Simulation summary

## tetraindium tritelluride (In4Te3) [R-3m]
GGA-PBEsol results
ΔHf: -0.25 eV/atom
expt.: In4Te3 (Pnnm): formation enthalpy -235.5 kJ/mol (powder, 298.15 K, bomb calorimetry of the reaction with Te to InTe)

## AuNi3Ag2Sn2 intermetallic [Pmm2]
r²SCAN results
remark: doubtful: it includes the strain energy of another functional's geometry
ΔHf: 0.02 eV/atom

## Cd4SeSTe2 [Pm]
DFT-LDA results
remark: doubtful: it includes the strain energy of another functional's geometry
ΔHf: -0.43 eV/atom

## Co6PtMn intermetallic [P4/mmm]
GGA-PBEsol results
ΔHf: 0.05 eV/atom

## Ba2ScNbO6 [P4/mmm]
SevenNet-l3i5 (machine-learned potential) results
ΔHf: -3.02 eV/atom

## mercury sulfide (HgS) [P6_3mc], P63mc starting geometry (form 1)
r²SCAN results
remark: doubtful
ΔHf: -0.19 eV/atom
expt.: HgS (α (cinnabar), P3121): formation enthalpy -58.2 kJ/mol (298 K)

## cadmium zinc tin oxide CdZnSnO4 [Imma]
GGA-PBE results
remark: doubtful: it includes the strain energy of another functional's geometry
ΔHf: -1.28 eV/atom

## ZrNbN2 [P-6m2]
GGA-PBE results
remark: doubtful
ΔHf: -1.41 eV/atom

## Pt3SSe3Te2 [P3m1]
PBE+D3(BJ) results
ΔHf: -0.35 eV/atom

## CsLuC2O6 [C2/c]
MS2 results
ΔHf: -2.18 eV/atom

## HfMoSe2Te2 [P2/m]
MACE-MPA-0 (machine-learned potential) results
ΔHf: -0.63 eV/atom

## Ta2NbN3 [P-6m2]
GGA-PBE results
ΔHf: -1.15 eV/atom

## Li2MgSb [P63/mmc]
GGA-PBEsol results
ΔHf: -0.35 eV/atom

## indium gallium oxide InGa3O6 [Cm]
GGA-PBE results
ΔHf: -1.68 eV/atom

## magnesium calcium tin sulfide Mg2CaSn2S5 [I4/mmm]
PET-OMat-S (machine-learned potential) results
ΔHf: -1.10 eV/atom

## WMoSe2Te2 [P3m1]
DFT-LDA results
remark: doubtful: it includes the strain energy of another functional's geometry
ΔHf: -0.40 eV/atom

## MoTa3Co8 intermetallic [P3m1]
GGA-PBE results
remark: doubtful: it includes the strain energy of another functional's geometry
ΔHf: -0.12 eV/atom

## In5Sb3Bi2 [R3m]
PET-OMat-S (machine-learned potential) results
ΔHf: -0.05 eV/atom

## strontium zinc hydride SrZnH4 [P4/mmm]
GGA-PBE results
ΔHf: 0.07 eV/atom

## Sn3CuO4 [P4mm]
vdW-DF-cx results
ΔHf: -1.22 eV/atom

## titanium tantalum oxide Ti3TaO8 [P2/m]
DFT-LDA results
remark: doubtful: it includes the strain energy of another functional's geometry
ΔHf: -3.30 eV/atom

## Li4SnS3O [Cmc2_1]
RPBE results
remark: doubtful: it includes the strain energy of another functional's geometry
ΔHf: -1.17 eV/atom

## Pb2CGe [Cm]
PET-MAD-S 1.6 (machine-learned potential) results
ΔHf: 0.90 eV/atom

## anatase-type SnO2 [I41/amd]
DFT-LDA results
ΔHf: -1.81 eV/atom
expt.: SnO2 (rutile, P42/mnm): formation enthalpy -138.8 kcal/mol